Computed values

Crystal; Space group; Case; Theory; Volume [Å³/atom]; experiment
V3AgZn8; P4/mmm; -; MACE-MPA-0 (machine-learned potential); 15; -
ordered W0.5Mo0.5O3; P4cc; -1% biaxial strain parallel to (100); DFT-r2SCAN; 13; -
perovskite calcium ruthenium trioxide; -; under uniaxial strain of +0.8% in the [100] direction; DFT-PBEsol; 11; unstrained CaRuO3 (Pnma): volume = 11.29 Å³/atom (diffraction)
zirconium indium boride Zr2InB; P63/mmc; -; DFT-r2SCAN; 20; -